Calculated properties

Calculations on KLiMgSi in F-43m with HSE06 yield a calculated band gap of 0.29 eV.
With HSE06, we obtain for Pb<sub>2</sub>AuBr<sub>3</sub>F<sub>2</sub> in Cmcm a calculated band gap of 2.12 eV.
Calculations on CsAgCl<sub>2</sub> in Fddd with PBE yield a calculated band gap of 2.66 eV. As measured, CsAgCl2 (Cmcm) has an optical gap of 4.17 eV (powder, UV-vis spectrum).
With HSE06, we obtain for RbKLaNbO<sub>5</sub> in P4/nmm a calculated band gap of 5.14 eV.